TaPF [P3m1] by PBE+D3(BJ) → unit-cell parameter a 3.238 Å, length of lattice vector c 5.449 Å, density 7.752 g/cm^3, average nearest-neighbour interatomic distance 2.328 Å, distance from phosphorus to the closest atom in its first coordination shell 2.433 Å, largest P–ligand distance in the first coordination shell 2.433 Å
Ti2SiGe [P2/m] by PBEsol → unit-cell parameter a 2.824 Å, length of lattice vector b 3.772 Å, length of lattice vector c 5.644 Å, density 5.503 g/cm^3, average nearest-neighbour interatomic distance 2.603 Å, conventional unit cell angle β 99.55 °
AgInSTe [I212121] by PBEsol → unit-cell parameter a 6.016 Å, length of lattice vector b 6.192 Å, length of lattice vector c 12.04 Å, density 5.661 g/cm^3, average nearest-neighbour interatomic distance 2.581 Å, distance from silver to the closest atom in its first coordination shell 2.519 Å
Si3GeSn2 [Imm2], +1.5% biaxial strain in the (001) plane by PBEsol → unit-cell parameter a 4.181 Å, length of lattice vector b 4.196 Å, length of lattice vector c 17.30 Å, density 4.314 g/cm^3, average nearest-neighbour interatomic distance 2.512 Å, distance from germanium to the closest atom in its first coordination shell 2.464 Å
TiWO5 [Amm2] by PBEsol → unit-cell parameter a 3.753 Å, length of lattice vector b 3.790 Å, length of lattice vector c 12.67 Å, density 5.744 g/cm^3, average nearest-neighbour interatomic distance 1.877 Å
Bi3NiO6 [P31c] by PBE+U → unit-cell parameter a 7.822 Å, length of lattice vector c 6.171 Å
TlAsGe2N4 [I-4], at 4 GPa by PBEsol → unit-cell parameter a 5.174 Å, length of lattice vector c 7.945 Å, density 7.503 g/cm^3, average nearest-neighbour interatomic distance 1.984 Å
Hf3NbS8 [P2/m], +1.5% uniaxial strain along [010] by r²SCAN+D3(BJ) → unit-cell parameter a 6.154 Å, length of lattice vector b 3.603 Å, length of lattice vector c 11.69 Å, density 5.670 g/cm^3, average nearest-neighbour interatomic distance 2.511 Å, distance from hafnium to the closest atom in its first coordination shell 2.519 Å
ErZnPb [F-43m] by PBEsol (remark: not the ground state) → unit-cell parameter a 6.649 Å, density 9.938 g/cm^3, average nearest-neighbour interatomic distance 2.879 Å, distance from zinc to the closest atom in its first coordination shell 2.879 Å, largest Zn–ligand distance in the first coordination shell 2.879 Å
NaInTe2 [I4/mcm], at 1 GPa by r2SCAN → unit-cell parameter a 8.247 Å, length of lattice vector c 7.182 Å, density 5.344 g/cm^3, average nearest-neighbour interatomic distance 2.988 Å, distance from sodium to the closest atom in its first coordination shell 3.505 Å, largest Na–ligand distance in the first coordination shell 3.591 Å; vs measured: NaInTe2 (I4/mcm) at ambient pressure: a = 8.33 Å
TaNbO5 [P2/m], -1.5% biaxial strain in the (100) plane by PBEsol → unit-cell parameter a 5.680 Å, length of lattice vector b 3.505 Å, length of lattice vector c 11.80 Å, density 5.001 g/cm^3, average nearest-neighbour interatomic distance 1.856 Å, distance from tantalum to the closest atom in its first coordination shell 1.818 Å
In4B4As3Sb5 [Pmm2], -0.75% uniaxial strain along [100] by r2SCAN → unit-cell parameter a 3.938 Å, length of lattice vector b 3.994 Å, length of lattice vector c 24.17 Å, density 5.837 g/cm^3, average nearest-neighbour interatomic distance 2.390 Å, distance from antimony to the closest atom in its first coordination shell 2.340 Å
MgCrO4 [Cmcm], -2% uniaxial strain along [001] by PBEsol → unit-cell parameter a 5.500 Å, length of lattice vector b 8.354 Å, length of lattice vector c 6.234 Å, density 3.254 g/cm^3, average nearest-neighbour interatomic distance 1.714 Å, distance from magnesium to the closest atom in its first coordination shell 2.075 Å; vs measured: MgCrO4 (Cmcm): a = 5.497, b = 8.368, c = 6.147 Å (diffraction, on the paper's own axes)
LaY3N4 [Cmmm], -2% biaxial strain in the (001) plane by PBEsol → unit-cell parameter a 6.887 Å, length of lattice vector b 9.722 Å, length of lattice vector c 3.546 Å, density 6.457 g/cm^3, average nearest-neighbour interatomic distance 2.415 Å, distance from nitrogen to the closest atom in its first coordination shell 2.377 Å
Pb3ZrNb2O9 [Cmmm] by r2SCAN → unit-cell parameter a 5.807 Å, length of lattice vector b 17.30 Å, length of lattice vector c 4.092 Å, density 8.421 g/cm^3, average nearest-neighbour interatomic distance 2.197 Å, distance from zirconium to the closest atom in its first coordination shell 2.046 Å
Hf3Nb4C3N4 [Cm], +1% uniaxial strain along [010] by r2SCAN → unit-cell parameter a 10.54 Å, length of lattice vector b 3.224 Å, length of lattice vector c 9.483 Å, density 10.35 g/cm^3, average nearest-neighbour interatomic distance 2.210 Å, distance from nitrogen to the closest atom in its first coordination shell 2.174 Å
KNaHI [P4mm] by PBE → unit-cell parameter a 4.275 Å, length of lattice vector c 7.189 Å, density 2.401 g/cm^3, average nearest-neighbour interatomic distance 2.656 Å
CdHg2Te3 [Imm2], +2.4% biaxial strain in the (001) plane by PBEsol → unit-cell parameter a 4.721 Å, length of lattice vector b 14.14 Å, length of lattice vector c 6.278 Å, density 7.102 g/cm^3, average nearest-neighbour interatomic distance 2.831 Å, distance from cadmium to the closest atom in its first coordination shell 2.829 Å
Ga4AlAsPSb3 [Cm] by PBE → unit-cell parameter a 13.98 Å, length of lattice vector b 4.228 Å, length of lattice vector c 10.36 Å, density 4.843 g/cm^3, average nearest-neighbour interatomic distance 2.533 Å, conventional unit cell angle β 119.5 °
MgZnO2 [Cm], -2% uniaxial strain along [100] by PBE → unit-cell parameter a 11.63 Å, length of lattice vector b 3.323 Å, length of lattice vector c 7.777 Å, density 4.150 g/cm^3, average nearest-neighbour interatomic distance 1.988 Å, distance from zinc to the closest atom in its first coordination shell 1.985 Å
orthorhombic SiS2 [Ibam], -0.75% uniaxial strain along [010] by PBE+D3(BJ) → unit-cell parameter a 5.422 Å, length of lattice vector b 9.474 Å, length of lattice vector c 5.522 Å, density 2.159 g/cm^3, average nearest-neighbour interatomic distance 2.140 Å, distance from silicon to the closest atom in its first coordination shell 2.140 Å; vs measured: SiS2 (Ibam): a = 5.564 Å (structure determination, on the paper's own axes); unstrained SiS2 (Ibam): density 2.02 g/cm³ (298 K)
Ga2AsSb [R3m], +3% uniaxial strain along [0001] by r2SCAN → unit-cell parameter a 4.157 Å, length of lattice vector c 42.17 Å, density 5.307 g/cm^3, average nearest-neighbour interatomic distance 2.545 Å, distance from antimony to the closest atom in its first coordination shell 2.605 Å, largest Sb–ligand distance in the first coordination shell 2.711 Å
YMnCo [Imma], +2% biaxial strain in the (001) plane by PBEsol → unit-cell parameter a 5.167 Å, length of lattice vector b 5.302 Å, length of lattice vector c 6.780 Å, density 7.250 g/cm^3, average nearest-neighbour interatomic distance 2.619 Å, distance from cobalt to the closest atom in its first coordination shell 2.510 Å
Cs2Cu3FeO4 [Ibam] by PBE+U → unit-cell parameter a 5.257 Å, length of lattice vector b 10.35 Å, length of lattice vector c 12.40 Å